DFT results

Q: What does DFT-r2SCAN give for YMg3Au4 (P4/mmm)?
A: The mean atomic volume is 19.1 Å3/atom.

Q: What does r2SCAN+rVV10 give for La4AsSe2S (P2/m)?
A: The mean atomic volume is 27.7 Å3/atom.

Task: estimate the DFT-r2SCAN result for La2PtCuSi4 (Amm2).
Answer: mean atomic volume 19.2 Å3/atom

Task: estimate the r2SCAN+rVV10 result for C16H16N2O4 (P-1).
Answer: mean atomic volume 8.6 Å3/atom
As measured, it has a volume of 9.40 Å³/atom (173 K, diffraction).

Q: What does DFT-r2SCAN give for AuInSn2 (Cmcm)?
A: The mean atomic volume is 25.3 Å3/atom.

Q: What does DFT-r2SCAN give for La2RuSi3 (Fmmm)?
A: The mean atomic volume is 21.8 Å3/atom.

Task: estimate the r2SCAN+rVV10 result for GdZnInTe3 (Cmcm).
Answer: mean atomic volume 31.2 Å3/atom

Q: What does DFT-r2SCAN give for Y6RhZn (I4/mmm)?
A: The mean atomic volume is 27.5 Å3/atom.

Task: estimate the r2SCAN+rVV10 result for PSeS3 (P21/c).
Answer: mean atomic volume 26.0 Å3/atom

Q: What does DFT-r2SCAN give for Nb5Se8 (P63/mmc)?
A: The mean atomic volume is 21.4 Å3/atom.

Task: estimate the r2SCAN+rVV10 result for C9H8O (P21/c).
Answer: mean atomic volume 9.2 Å3/atom

Task: estimate the DFT-r2SCAN result for Pt7GaGe2Bi2 (I4/mmm).
Answer: mean atomic volume 19.5 Å3/atom

Task: estimate the r2SCAN+rVV10 result for LaRhSb (I41md).
Answer: mean atomic volume 24.9 Å3/atom

Task: estimate the DFT-r2SCAN result for Mg2Ni7P4 (Pmn21).
Answer: mean atomic volume 12.4 Å3/atom

Q: What does r2SCAN+rVV10 give for K2PtCl6-type rubidium hexachlorozirconate?
A: The mean atomic volume is 28.2 Å3/atom.
In experiments on it, the volume is 29.29 Å³/atom (diffraction).

Task: estimate the DFT-r2SCAN result for AcAlPuO6 (P312).
Answer: mean atomic volume 14.5 Å3/atom

Q: What does DFT-r2SCAN give for NaBiHgF6 (P3)?
A: The mean atomic volume is 13.0 Å3/atom.

Task: estimate the DFT-r2SCAN result for K4P2S6·4H2O (P21/c).
Answer: mean atomic volume 16.9 Å3/atom

Q: What does r2SCAN+rVV10 give for C10H10Cl2HgN6O2 (P-1)?
A: The mean atomic volume is 10.7 Å3/atom.
When it is measured, the volume is 11.54 Å³/atom (298 K, diffraction).

Task: estimate the DFT-r2SCAN result for YScPd2 (P4/mmm).
Answer: mean atomic volume 19.7 Å3/atom

Q: What does DFT-r2SCAN give for calcium indium sulfide (P4122)?
A: The mean atomic volume is 24.2 Å3/atom.
In experiments on CaIn2S4 (Fd-3m), the volume is 22.33 Å³/atom (diffraction).

Task: estimate the r2SCAN+rVV10 result for Rb5GaAs2 (R-3m).
Answer: mean atomic volume 57.1 Å3/atom

Q: What does DFT-r2SCAN give for Y2ScAg (P4/mmm)?
A: The mean atomic volume is 26.8 Å3/atom.

Q: What does DFT-r2SCAN give for Fr3Al2H9 (P63/mmc)?
A: The mean atomic volume is 19.0 Å3/atom.